Crystal & Space group & Theory & B_0 [GPa] & experiment \\
\hline
ReTiW₂ & F-43m & r2SCAN & 285 & - \\
BaPd3Sn & Imma & r²SCAN+rVV10 & 72 & - \\
FeO₃Ti & P-1 & r²SCAN+U & 185 & FeO3Ti (R-3): bulk modulus = 181 GPa (powder, synchrotron X-ray diffraction in a multi-anvil press) \\
CaO₈V₄ & Cm & r²SCAN+U & 65 & - \\
BaGe₄O₉ & P321 & r²SCAN+rVV10 & 102 & - \\
RbCuSe4 & P212121 & r²SCAN+rVV10 & 21 & - \\
tetragonal S₂Si & I-42d & r²SCAN+rVV10 & 33 & - \\
HfMgN₂ & I4₁/amd & r2SCAN & 206 & - \\
Na₄Se₄Si & Pnma & r2SCAN & 21 & - \\
In₂Ru & P4/mmm & r2SCAN & 116 & - \\
chalcopyrite-ordered In₀.₅Ga₀.₅As & - & r²SCAN+rVV10 & 67 & - \\
Mg24HgZn4Ni3O32 & I4/mmm & r²SCAN+U & 171 & - \\
CdInY₂ & Fm-3m & r2SCAN & 63 & - \\
wurtzite-derived GeMnN₂ & - & r2SCAN & 167 & - \\
GeMnO₆Zn₂ & R3 & r²SCAN+U & 193 & - \\
C₂SiTa₄ & Cmcm & PBEsol & 267 & - \\
GeP₆₄V₁₅ & C2 & r2SCAN & 82 & - \\
NbS3-I & P-1 & r²SCAN+rVV10 & 47 & - \\
MgNb₂Ru₃ & P4/mmm & r2SCAN & 179 & - \\
GdAg3Se3 & R-3 & r2SCAN & 47 & - \\
Hg₃Pd₂Tm₃ & P-62m & r2SCAN & 87 & - \\
F₅Na₂Pd & C2/c & r²SCAN+rVV10 & 48 & - \\
perovskite HfS₃Sr & Pnma & r2SCAN & 79 & - \\
johannsenite (CaMnO₆Si₂) & - & r²SCAN+U & 107 & bulk modulus = 97.3 GPa (single crystal, high-pressure single-crystal X-ray diffraction) \\